- In3GaSe2S2 [No. 156]: PBE+D3(BJ) formation energy -0.54 eV/atom
- Ta2O5 [No. 59]: SevenNet-0+D3(BJ) (machine-learned potential) (remark: doubtful) volume 14.0 Å³/atom; vs lab value: Ta2O5 (Pmmm): volume = 12.73 Å³/atom (diffraction)
- Ru4AsP [No. 99]: PET-OMat-S (machine-learned potential) shear modulus (Hill average) 79.57 GPa, Young's modulus (Hill average) 213.7 GPa, elastic constant C11 311.2 GPa, elastic constant C12 155.3 GPa, elastic constant C13 164.6 GPa, elastic constant C33 493.3 GPa
- TiTaRu2 [No. 123]: PBEsol density of states within about 0.2 eV of the Fermi level 0.778 states/eV per atom, mean Fermi velocity 3.470 10⁵ m/s